First-principles data

At the r2SCAN level, Cd3ZnS3Te (space group P3m1) (at 4 GPa) shows a volume of 24.6 Å³/atom. According to r2SCAN, Sc3GeN (space group Pm-3m) (at 6 GPa) has a volume of 15.7 Å³/atom. According to PET-MAD-S 1.6 (machine-learned potential), Al3BNP3 (space group Cm) has a volume of 15.6 Å³/atom. According to PET-OMat-S (machine-learned potential), CuPN2 (space group I-42d) (+1.6% biaxial strain in the (100) plane) has a volume of 9.9 Å³/atom. At the GFN1-xTB (tight binding) level, Ag9Au (space group P4/m, tetragonal) shows a volume of 19.0 Å³/atom. Measurements on C16H8S3 (P212121) find a volume of 11.37 Å³/atom (173 K, diffraction). According to SevenNet-l3i5+D3(BJ) (machine-learned potential), C16H8S3 (space group P212121, orthorhombic) has a volume of 10.6 Å³/atom. At the PET-OMat-S (machine-learned potential) level, TiPdNi2Ge2 (space group P4mm, tetragonal) shows a volume of 14.1 Å³/atom. At the PET-MAD-S 1.6+D3(BJ) (machine-learned potential) level, C2H12Ga2N2 (space group P21/c, monoclinic) shows a volume of 9.5 Å³/atom. According to PET-OMat-S (machine-learned potential), Li2PbI4 (space group Imma, orthorhombic) has a volume of 36.8 Å³/atom. At the r2SCAN level, SrCa2Sc4O9 (space group R32) shows a volume of 13.3 Å³/atom. According to LAK, CdZrSi2O7 (space group C2, monoclinic) has a volume of 12.6 Å³/atom. As measured, C6H16CoN10O8 (P-1) has a volume of 8.76 Å³/atom (193 K, diffraction). At the PET-OMat-S+D3(BJ) (machine-learned potential) level, C6H16CoN10O8 (space group P-1, triclinic) shows a volume of 8.7 Å³/atom. At the PBEsol level, LaIr2AsSi (space group I4mm, tetragonal) shows a volume of 17.6 Å³/atom. At the WC level, Mg4ZnSe5 (space group R-3m) shows a volume of 20.0 Å³/atom. At the PET-OMAD-S (machine-learned potential) level, K2CuAuI6 (space group I4/mmm, tetragonal) shows a volume of 36.9 Å³/atom. At the GAM level, W2Mo2CrN5 (space group P3m1, trigonal) (under uniaxial strain of -0.75% in the [0001] direction) shows a volume of 9.8 Å³/atom. According to PBEsol, MnCr5 (space group Cmmm, orthorhombic) has a volume of 11.0 Å³/atom. According to HSE06, Cs2TiClBr5 (space group I4mm, tetragonal) has a volume of 35.9 Å³/atom. According to r2SCAN, Cu4Ag3In3Sn2 (space group R3m, rhombohedral) has a volume of 19.7 Å³/atom. When unstrained KCoF3 (Pm-3m) is measured, the volume is 13.49 Å³/atom (diffraction). According to PBEsol, potassium cobalt fluoride (space group P4/mmm, tetragonal) (under uniaxial strain of +0.75% in the [001] direction) has a volume of 13.1 Å³/atom. At the LDA level, Co2CuAl3 (space group P4/mmm, tetragonal) ((100) plane strained biaxially by -0.75%) shows a volume of 11.3 Å³/atom. According to PET-OMAD-S+D3(BJ) (machine-learned potential), Mg4WTe3O16 (space group C2, monoclinic) ((001) plane strained biaxially by -2%) has a volume of 10.8 Å³/atom. According to PBEsol, Ag2HgGeO4 (space group Ama2, orthorhombic) has a volume of 15.0 Å³/atom. At the PBEsol level, NaBaTiBiO6 (space group F-43m, cubic) ((001) plane strained biaxially by -1%) shows a volume of 13.0 Å³/atom. As measured, SrVO3 (Pm-3m) has a volume of 11.33 Å³/atom (diffraction). According to PBEsol, cubic SrVO3 (space group Pm-3m, cubic) has a volume of 11.1 Å³/atom. At the SevenNet-l3i5 (machine-learned potential) level, Gd6TaO12 (space group R-3, rhombohedral) shows a volume of 14.4 Å³/atom. According to BLYP, Fe5Si (space group P-62m, hexagonal) (remark: doubtful) has a volume of 12.1 Å³/atom. At the PBEsol level, Ge4Te3Se (space group Pm-3m, cubic) shows a volume of 24.6 Å³/atom. According to r2SCAN, Ti4SnSiN2 (space group P-6m2, hexagonal) has a volume of 13.3 Å³/atom. At the r2SCAN+D3(BJ) level, Ga7AlTe2Se6 (space group P3m1, trigonal) (under 4 GPa) shows a volume of 23.5 Å³/atom. According to r2SCAN, Pb3CdTe4 (space group R-3m) has a volume of 33.1 Å³/atom. At the PET-OMAD-S (machine-learned potential) level, InGa4AlN6 (space group P3) (-1.5% uniaxial strain along [0001]) shows a volume of 11.7 Å³/atom.